When Ti5O8 in Cm is calculated with r2SCAN, the enthalpy of formation is -3.18 eV atom⁻¹. We ran r2SCAN on Mn₂Ta Laves phase and found that its enthalpy of formation is -0.10 eV atom⁻¹. When it is measured, the formation enthalpy is -43.51 kJ/mol (C14 Laves, MgZn2-type, high-temperature direct synthesis calorimetry). We ran r2SCAN on BaTlAsO₄ in #62 and found that its enthalpy of formation is -2.01 eV atom⁻¹. We ran r2SCAN on Sc₄CaO₆ in #63 and found that its enthalpy of formation is -3.47 eV atom⁻¹. When PaCu₂Te₃ in #63 is calculated with vdW-DF-cx, the enthalpy of formation is -0.37 eV atom⁻¹. When Sr3Ca2YAlSn5O18 in P3 is calculated with HSE06, the enthalpy of formation is -2.41 eV atom⁻¹. We ran r2SCAN on SnPd₃Mg₆ in #123 and found that its enthalpy of formation is -0.44 eV atom⁻¹. When Bi₃Po₄ in #166 is calculated with r2SCAN+rVV10, the enthalpy of formation is -0.10 eV atom⁻¹. When ZnRu₄Si₃ in #125 is calculated with r2SCAN, the enthalpy of formation is -0.55 eV atom⁻¹. We ran r2SCAN+rVV10 on HfMgSe₂ in #194 and found that its enthalpy of formation is -1.31 eV atom⁻¹. When CaSc2Se3 in Immm is calculated with PBEsol, the enthalpy of formation is -1.76 eV atom⁻¹. We ran r2SCAN on Mn₅CoZnN₇ in #8 and found that its enthalpy of formation is -0.36 eV atom⁻¹.